DFT results

With DFT-PBE, we obtain for CuP2 (space group P21/c) (+1.5% shear strain between [010] and [001]) (remark: doubtful) a hole eff. mass (directional harmonic avg.) of 0.413 mₑ.
With PET-MAD-S 1.6 (machine-learned potential), we obtain for Ga2 N1 Sb1 (space group Cm, monoclinic) an E_f of -0.1 eV per atom.
With MACE-MPA-0 (machine-learned potential), we obtain for C2 Ta1 V1 (space group P2/m, monoclinic) a cell volume per atom of 10 A^3/atom.
Calculations on GeSiO4 (space group P21) (at 8 GPa) with GLLB-SC (remark: doubtful) yield a hole eff. mass (directional harmonic avg.) of 4.042 mₑ.
Calculations on Al1 N4 Sc2 Y1 (space group Cmme, orthorhombic) with PET-OMAD-S (machine-learned potential) yield an arithmetic mean of the Voigt and Reuss shear moduli of 143.4 GPa, a Young's modulus (Voigt–Reuss–Hill average) of 345.0 GPa, a highest phonon frequency at q = 0 for the cell used in the calculation of 715.0 cm⁻¹, a ΔE relative to the I4/mmm configuration of 26.25 meV atom⁻¹, an isotropic Poisson ratio (VRH) of 0.203 and a vL (polycrystal) of 8.990 km s⁻¹.
With DFT-r2SCAN, we obtain for Al1 O4 Sc1 Zn1 (space group Imma, orthorhombic) an E_f of -3.0 eV per atom.
Calculations on Au1 Bi1 Cl4 (space group Cmmm, orthorhombic) (1.5 GPa) with PBE+D3(BJ) yield a cell volume per atom of 27 A^3/atom.
Calculations on Cd6 Mg1 O7 (space group C2/m, monoclinic) with MACE-MPA-0 (machine-learned potential) yield a minimum optical phonon frequency ω_min at the Γ point (imaginary modes negative) of 77.15 cm⁻¹.
With RPBE, we obtain for rutile GeO2 (space group P42/mnm) a cell volume per atom of 10 A^3/atom. In experiments on GeO2 (P42/mnm), the volume is 9.22 Å³/atom (diffraction).
Calculations on 3C-silicon carbide with DFT-r2SCAN (remark: doubtful: it includes the strain energy of another functional's geometry) yield an energy relative to the P3m1 phase of -511.8 meV atom⁻¹.
With DFT-PBEsol, we obtain for D023 hafnium trialuminide (uniaxially strained by -2% along [001]) a DOS near EF (about ±0.2 eV) of 0.293 states/eV per atom, an energy relative to the unstrained structure of 4.257 meV atom⁻¹ and a uniaxial stress (+ tensile, − compressive) of -3.973 GPa.
With DFT-PBE, we obtain for BST50 (space group Fm3̄m, cubic) (+4.5% equibiaxial strain in (001)) a mass per unit volume of 5.130 g/cm^3, a mean nearest-neighbor separation of 2.180 Å, a shortest O–neighbor distance in the first coordination shell of 1.942 Å, a largest O–ligand distance in the first coordination shell of 2.084 Å and a strain perpendicular to the (001) plane of -2.618 %.
With DFT-PBE, we obtain for TiTaRuAl (space group P4mm) a resistivity–mean free path product in the basal plane of 7.256 10⁻¹⁶ Ω m² and a ρλ figure of merit for c-axis transport of 21.08 10⁻¹⁶ Ω m².
With PBE+D3(BJ), we obtain for ordered Hf₀.₅Ti₀.₅S₂ (space group P2/m, monoclinic) (1 GPa) a largest Ti–ligand distance in the first coordination shell of 2.432 Å and a volume change of -2.396 %.
With HSE06@PBE, we obtain for lanthanum silver oxysulfide (space group P3m1, trigonal) (+0.8% equibiaxial strain in (0001)) a calculated band gap Eg of 1.4 eV.
With DFT-r2SCAN, we obtain for ThSi (space group P63/mmc) (-1.5% uniaxial strain along [0001]) a DOS near EF (about ±0.2 eV) of 0.248 states/eV per atom, a Fermi velocity averaged over the Fermi surface of 3.249 10⁵ m/s, an energy relative to the unstrained structure of 4.650 meV atom⁻¹ and a uniaxial stress (+ tensile, − compressive) of -2.808 GPa.
Calculations on BaFe2P2I2 (space group Immm) (spins ferromagnetic) with DFT-PBE yield a DOS near EF (about ±0.4 eV) of 0.523 states/eV per atom, a near-EF spin polarization of -12.95 % and a maximum local spin moment of 1.220 Bohr magnetons.
With DFT (LDA), we obtain for Ni2 Re1 Sn1 (space group Fm3̄m, cubic) (remark: doubtful: the cell is unstable against strain in DFT) an elastic tensor component C11 of 242.8 GPa, an elastic tensor component C12 of 274.4 GPa and an elastic tensor component C44 of 102.9 GPa.
Calculations on omega-tantalum with EAM (force field) yield an elastic tensor component C11 of 260.9 GPa, an elastic tensor component C12 of 162.8 GPa, an elastic tensor component C13 of 82.35 GPa, an elastic tensor component C33 of 373.4 GPa and an elastic tensor component C44 of -20.35 GPa.
Calculations on Ag4 Li2 O3 (space group P3̄m1, trigonal) with DFT-PBEsol yield a cell volume per atom of 13 A^3/atom.
With PET-MAD-S 1.6+D3(BJ) (machine-learned potential), we obtain for Zr2N2S (space group P63/mmc) a cell volume per atom of 14 A^3/atom. Experiment gives Zr2N2S (P63/mmc) a volume of 14.47 Å³/atom (diffraction).
With optB88-vdW, we obtain for B1 magnesium sulfide a calculated band gap Eg of 2.8 eV.
Calculations on TaNbO4 (space group P21/c) with SevenNet-l3i5 (machine-learned potential) yield an E_f of -2.5 eV per atom.
Calculations on In4AlP2Sb3 (space group Imm2) (+1% biaxial strain in the (001) plane) with PBE0 yield a calculated smallest valence-to-conduction band gap at the same k-point of 1.185 eV.